* monoclinic IrPdO$_4$ (P2/m): r2SCAN meta-GGA maximum local magnetic moment 0.43 μB, saturation magnetization 0.00 T, magnitude of the spin polarization at the Fermi level 0.00 %, ferromagnetic stabilization energy relative to the lowest competing magnetic order -33 meV per magnetic atom
* rhombohedral WGa$_{15}$Zn$_8$O$_{32}$ (R-3m): r2SCANh (remark: the magnetic order is undecided) maximum local magnetic moment 1.44 μB, saturation magnetization 0.06 T
* La5Pb4 (Pnma): r2SCAN+rVV10 (remark: the magnetic order is undecided) maximum local magnetic moment 0.12 μB, saturation magnetization 0.03 T, magnitude of the spin polarization at the Fermi level 36 %
* tetragonal CoCaN (P4$_2$/mmc): r2SCAN meta-GGA maximum local magnetic moment 1.40 μB, saturation magnetization 0.00 T, ferromagnetic stabilization energy relative to the lowest competing magnetic order -241 meV per magnetic atom
* AgSi23O48 (P1): r2SCAN meta-GGA (remark: the magnetic order is undecided) maximum local magnetic moment 0.80 μB, saturation magnetization 0.04 T, ferromagnetic stabilization energy relative to the lowest competing magnetic order 0.0 meV per magnetic atom
* trigonal Cu$_2$GdLiP$_2$ (P-3m1): r2SCAN meta-GGA (remark: the magnetic order is undecided) maximum local magnetic moment 7.01 μB, saturation magnetization 0.90 T, magnitude of the spin polarization at the Fermi level 64 %, ferromagnetic stabilization energy relative to the lowest competing magnetic order 2 meV per magnetic atom
* rhombohedral NiMgO$_2$ (R-3m): r2SCAN+U maximum local magnetic moment 1.69 μB, saturation magnetization 0.00 T, ferromagnetic stabilization energy relative to the lowest competing magnetic order -3 meV per magnetic atom
* triclinic MoSn$_8$Ga$_7$F$_{40}$ (P-1): r2SCAN meta-GGA (remark: the magnetic order is undecided) maximum local magnetic moment 1.70 μB, saturation magnetization 0.04 T, ferromagnetic stabilization energy relative to the lowest competing magnetic order 0.0 meV per magnetic atom
* Mn3Al4 (I4/mmm): revTPSS (remark: the magnetic order is undecided) maximum local magnetic moment 0.99 μB, saturation magnetization 0.07 T, magnitude of the spin polarization at the Fermi level 31 %, ferromagnetic stabilization energy relative to the lowest competing magnetic order 4 meV per magnetic atom
* triclinic Cu$_3$MnI$_6$O$_{18}$ (P-1): r2SCAN meta-GGA (remark: the magnetic order is undecided) maximum local magnetic moment 4.08 μB, saturation magnetization 0.11 T, magnitude of the spin polarization at the Fermi level 100 %, ferromagnetic stabilization energy relative to the lowest competing magnetic order -7 meV per magnetic atom
* tetragonal AlNi$_4$ (I4/m): r2SCAN+rVV10 maximum local magnetic moment 0.43 μB, saturation magnetization 0.33 T, magnitude of the spin polarization at the Fermi level 53 %, ferromagnetic stabilization energy relative to the lowest competing magnetic order 15 meV per magnetic atom
* rhombohedral NiFe$_4$ (R-3m): r2SCAN+rVV10 maximum local magnetic moment 2.96 μB, saturation magnetization 2.44 T, magnitude of the spin polarization at the Fermi level 55 %, ferromagnetic stabilization energy relative to the lowest competing magnetic order 138 meV per magnetic atom; vs lab value: Fe0.8Ni0.2 (alloy): saturation moment per atom = 2.22 μB
* Co14Au (P42/mnm): r2SCAN meta-GGA maximum local magnetic moment 2.06 μB, saturation magnetization 1.79 T, magnitude of the spin polarization at the Fermi level 69 %, ferromagnetic stabilization energy relative to the lowest competing magnetic order 118 meV per magnetic atom
* orthorhombic GdCsSiS$_4$ (P2$_1$2$_1$2$_1$): r2SCAN meta-GGA (remark: the magnetic order is undecided) maximum local magnetic moment 6.98 μB, saturation magnetization 0.00 T, ferromagnetic stabilization energy relative to the lowest competing magnetic order 0.0 meV per magnetic atom
* rhombohedral VSe$_2$ (R3m): r2SCAN+rVV10 (remark: the magnetic order is undecided) maximum local magnetic moment 1.05 μB, saturation magnetization 0.00 T, ferromagnetic stabilization energy relative to the lowest competing magnetic order -1 meV per magnetic atom
* orthorhombic Pd$_4$Mn (Cmmm): r2SCAN meta-GGA maximum local magnetic moment 4.17 μB, saturation magnetization 0.83 T, magnitude of the spin polarization at the Fermi level 35 %, ferromagnetic stabilization energy relative to the lowest competing magnetic order 13 meV per magnetic atom
* cubic CoTcZr$_2$ (Fm-3m): r2SCAN meta-GGA maximum local magnetic moment 1.37 μB, saturation magnetization 0.00 T, magnitude of the spin polarization at the Fermi level 0.00 %, ferromagnetic stabilization energy relative to the lowest competing magnetic order -62 meV per magnetic atom
* Fe3TmSi2 (Pmmn, #59): r2SCAN meta-GGA (remark: 4f moments left out) maximum local magnetic moment 2.83 μB, saturation magnetization 0.72 T, magnitude of the spin polarization at the Fermi level 1 %
* monoclinic Cu$_8$AgB$_8$C$_{31}$N$_{32}$ (Cm): r2SCANh (remark: the magnetic order is undecided) maximum local magnetic moment 1.06 μB, saturation magnetization 0.01 T
* Ag8Mg3Ga4TaF28 (P1): r2SCAN meta-GGA (remark: the magnetic order is undecided) maximum local magnetic moment 0.39 μB, saturation magnetization 0.02 T, ferromagnetic stabilization energy relative to the lowest competing magnetic order 0.0 meV per magnetic atom
* La16Ni7TiIr8O48 (P-1): r2SCAN+U (remark: the magnetic order is undecided) maximum local magnetic moment 1.68 μB, saturation magnetization 0.05 T, magnitude of the spin polarization at the Fermi level 100 %, ferromagnetic stabilization energy relative to the lowest competing magnetic order -3 meV per magnetic atom
* tetragonal NiSb$_2$O$_6$ (P4$_2$/mnm): r2SCAN+U maximum local magnetic moment 1.71 μB, saturation magnetization 0.00 T, ferromagnetic stabilization energy relative to the lowest competing magnetic order -6 meV per magnetic atom; vs lab value: ordered moment = 1.6 μB (for Ni, 1.5 K, neutron powder diffraction)
* RbSc2Cl6 (C2/m): r2SCAN meta-GGA maximum local magnetic moment 0.32 μB, saturation magnetization 0.00 T
* trigonal Mo$_2$NbO$_8$ (P-3m1): r2SCAN meta-GGA (remark: the magnetic order is undecided) maximum local magnetic moment 0.14 μB, saturation magnetization 0.04 T, magnitude of the spin polarization at the Fermi level 30 %
* TlMnTeO6 (P312): r2SCAN meta-GGA maximum local magnetic moment 2.38 μB, saturation magnetization 0.23 T, magnitude of the spin polarization at the Fermi level 11 %, ferromagnetic stabilization energy relative to the lowest competing magnetic order 5 meV per magnetic atom
* orthorhombic AlCoFe$_{14}$ (Cmmm): r2SCAN meta-GGA maximum local magnetic moment 2.83 μB, saturation magnetization 2.37 T, magnitude of the spin polarization at the Fermi level 37 %, ferromagnetic stabilization energy relative to the lowest competing magnetic order 95 meV per magnetic atom
* Ni$_2$GaO$_5$B ludwigite: r2SCAN+U maximum local magnetic moment 1.71 μB, saturation magnetization 0.00 T, ferromagnetic stabilization energy relative to the lowest competing magnetic order -25 meV per magnetic atom
* tetragonal Ni$_{15}$Fe$_4$As (P4/mmm): r2SCAN meta-GGA (remark: the magnetic order is undecided) maximum local magnetic moment 3.22 μB, saturation magnetization 1.21 T, magnitude of the spin polarization at the Fermi level 54 %, ferromagnetic stabilization energy relative to the lowest competing magnetic order 1 meV per magnetic atom
* L10 PdFe: r2SCAN meta-GGA maximum local magnetic moment 3.26 μB, saturation magnetization 1.49 T, magnitude of the spin polarization at the Fermi level 59 %, ferromagnetic stabilization energy relative to the lowest competing magnetic order 88 meV per magnetic atom; vs lab value: ordered moment = 3.01 μB (for Fe, extrapolated from room temperature to 0 K, by neutron diffraction); PdFe (L1_0, P4/mmm): saturation magnetisation = 1.382 T (298 K)
* La4PtCu3 (Pmm2): r2SCAN meta-GGA (remark: the magnetic order is undecided) maximum local magnetic moment 0.05 μB, saturation magnetization 0.02 T, magnitude of the spin polarization at the Fermi level 3 %
* tetragonal Co$_2$Ba$_2$CsF$_{11}$ (I4/mmm): r2SCAN+U maximum local magnetic moment 3.13 μB, saturation magnetization 0.00 T, ferromagnetic stabilization energy relative to the lowest competing magnetic order -29 meV per magnetic atom
* orthorhombic InCu$_2$Sc$_6$ (Immm): r2SCAN meta-GGA (remark: the magnetic order is undecided) maximum local magnetic moment 0.08 μB, saturation magnetization 0.05 T, magnitude of the spin polarization at the Fermi level 24 %, ferromagnetic stabilization energy relative to the lowest competing magnetic order 1 meV per magnetic atom